DFT results

Calculations on orthorhombic ordered ZrSe₀.₅S₀.₅ (space group Imm2) with PET-MAD-S 1.6 (machine-learned potential) (remark: without LO-TO splitting) yield a highest-frequency Γ mode without LO–TO splitting of 296 1/cm.
With DFT-PBEsol, we obtain for rock-salt niobium carbide (at 3 GPa) (remark: without LO-TO splitting) a highest-frequency Γ mode without LO–TO splitting of 552 1/cm. As measured, NbC (Fm-3m) at ambient pressure has a zone-centre TO phonon of 17 THz (zone-centre optical mode, TO and LO not distinguished).
With DFT-PBEsol, we obtain for alpha-copper indium diselenide (-0.75% biaxial strain in the (001) plane) (remark: without LO-TO splitting) a highest-frequency Γ mode without LO–TO splitting of 214 1/cm. Measurements on unstrained CuInSe2 (I-42d) find a highest zone-centre phonon of 212 cm⁻¹ (unpolarised far-infrared reflectivity).
Calculations on CdHgSSe (space group P3m1) with PET-OMAD-S (machine-learned potential) (remark: without LO-TO splitting) yield a highest-frequency Γ mode without LO–TO splitting of 281 1/cm.
Calculations on tetragonal Sc-Cu-Ga compound Sc₂CuGa₈ (space group P4/mmm) with PET-OMat-S (machine-learned potential) (remark: without LO-TO splitting) yield a highest-frequency Γ mode without LO–TO splitting of 233 1/cm.
Calculations on monoclinic yttrium aluminum gallium nitride (Y₆AlGaN₈) (space group C2/m) with PET-OMAD-S (machine-learned potential) (remark: without LO-TO splitting) yield a highest-frequency Γ mode without LO–TO splitting of 599 1/cm.
Calculations on hexagonal scandium iridium arsenide (ScIrAs) (space group P-62m) with PET-MAD-S 1.6 (machine-learned potential) (remark: without LO-TO splitting) yield a highest-frequency Γ mode without LO–TO splitting of 269 1/cm.
Calculations on cubic Au-Ga-Al compound AuGaAl (space group F-43m) with SevenNet-0 (machine-learned potential) (remark: without LO-TO splitting) yield a highest-frequency Γ mode without LO–TO splitting of 187 1/cm.
With SevenNet-0 (machine-learned potential), we obtain for 2H-AgCoO2 (space group P63/mmc) (+2.25% biaxial strain in the (0001) plane) (remark: without LO-TO splitting) a highest-frequency Γ mode without LO–TO splitting of 481 1/cm.
With DFT-PBEsol, we obtain for monoclinic scandium copper aluminum oxide (ScCu₃Al₂O₆) (space group C2/m) (remark: without LO-TO splitting) a highest-frequency Γ mode without LO–TO splitting of 733 1/cm.
Calculations on tetragonal Ca₂GaSbO₆ (space group P4/mmm) with DFT-PBE (remark: without LO-TO splitting) yield a highest-frequency Γ mode without LO–TO splitting of 771 1/cm.
Calculations on trigonal SiAl₂ (space group P-3m1) with SevenNet-l3i5 (machine-learned potential) (remark: without LO-TO splitting) yield a highest-frequency Γ mode without LO–TO splitting of 283 1/cm.
With DFT-PBE, we obtain for rhombohedral La-Au-Ag-Sn compound La₂Au₄AgSn (space group R-3m) (remark: without LO-TO splitting) a highest-frequency Γ mode without LO–TO splitting of 133 1/cm.
Calculations on AgI (space group F-43m) (+1.5% biaxial strain in the (001) plane) with DFT-PBE (remark: without LO-TO splitting) yield a highest-frequency Γ mode without LO–TO splitting of 89 1/cm. Experimentally, AgI (P63mc) has a highest zone-centre phonon of 112 cm⁻¹ (nanostructure, Raman scattering).
With DFT-PBE, we obtain for rhombohedral lithium zirconium oxide (Li₈ZrO₆) (space group R-3) (remark: without LO-TO splitting) a highest-frequency Γ mode without LO–TO splitting of 652 1/cm.
With Stillinger-Weber (force field), we obtain for Cd2Zn2S3Se (space group P3m1) (remark: without LO-TO splitting) a highest-frequency Γ mode without LO–TO splitting of 445 1/cm.
With DFT-PBEsol, we obtain for PtIn2 (space group Fm-3m) (-1% biaxial strain in the (001) plane) (remark: without LO-TO splitting) a highest-frequency Γ mode without LO–TO splitting of 144 1/cm.
Calculations on rhombohedral scandium aluminum oxide (ScAl₃O₆) (space group R3) with DFT-PBEsol (remark: without LO-TO splitting) yield a highest-frequency Γ mode without LO–TO splitting of 710 1/cm.
Calculations on tetragonal hafnium zirconium titanium oxide (Hf₂ZrTiO₈) (space group P-42m) with DFT (LDA) (remark: without LO-TO splitting) yield a highest-frequency Γ mode without LO–TO splitting of 743 1/cm.
With DFT-PBE, we obtain for WSiC2 (space group P3m1) (+0.75% biaxial strain in the (0001) plane) (remark: without LO-TO splitting) a highest-frequency Γ mode without LO–TO splitting of 748 1/cm.
With PET-OMat-S (machine-learned potential), we obtain for rhombohedral Gd-Y-Pt-Bi compound GdYPt₂Bi₂ (space group R3m) (remark: without LO-TO splitting) a highest-frequency Γ mode without LO–TO splitting of 164 1/cm.
Calculations on gallium nitride (GaN) (at 5 GPa) with Tersoff (force field) (remark: without LO-TO splitting) yield a highest-frequency Γ mode without LO–TO splitting of 814 1/cm. Experiment gives GaN (P63mc) at ambient pressure a highest zone-centre phonon of 692 cm⁻¹ (300 K, inelastic x-ray scattering).
With PET-OMat-S (machine-learned potential), we obtain for trigonal ordered PbSi₀.₅Ge₁.₅ (space group P3m1) (remark: without LO-TO splitting) a highest-frequency Γ mode without LO–TO splitting of 298 1/cm.
With Stillinger-Weber (force field), we obtain for cadmium telluride (CdTe) (+1.2% uniaxial strain along [001]) (remark: without LO-TO splitting) a highest-frequency Γ mode without LO–TO splitting of 169 1/cm. Experimentally, unstrained CdTe (F-43m) has a highest zone-centre phonon of 141 cm⁻¹ (Raman scattering).